compound & space group & case & expt. & functional & volume [Å³/atom] \\
\hline
RhSbO$_{4}$ & I4$_{1}$md & - & - & PBEsol & 11 \\
WIrO$_{5}$ & Amm2 & - & - & PBEsol & 13 \\
Pd5PtGe3 & Amm2 & +1.5% biaxial strain in the (001) plane & - & PET-OMAD-S (machine-learned potential) & 15 \\
Zr3N4 & Fd-3m & - & Zr3N4 (I-43d): volume = 10.94 Å³/atom (diffraction) & SevenNet-0+D3(BJ) (machine-learned potential) & 14 \\
Sn2S3Se & Cm & at 1.5 GPa & - & r2SCAN+rVV10 & 23 \\
L10 NiFe & P4/mmm & +1.6% uniaxial strain along [001] & unstrained NiFe (P4/mmm): volume = 11.49 Å³/atom (diffraction) & SevenNet-0 (machine-learned potential) & 11 \\
AlGa$_{2}$N$_{3}$ & Immm & [100] axis strained uniaxially by -1% & - & PBEsol & 9 \\
Nb2O5 & Pmmn & +1.5% biaxial strain in the (010) plane & unstrained Nb2O5 (C2/c): volume = 11.91 Å³/atom (diffraction) & r2SCAN & 14 \\
GeSi5 & Amm2 & - & - & PET-MAD-S 1.6 (machine-learned potential) & 21 \\
CaIn2 & P63/mmc & - & - & PBE & 28 \\
rhombohedral cesium bismuth niobium bromide Cs$_4$BiNbBr$_{12}$ & R-3m & - & - & PET-OMat-S (machine-learned potential) & 42 \\
ZnSnCd$_{2}$O$_{4}$ & Pmm2 & - & - & MACE-MPA-0 (machine-learned potential) & 17 \\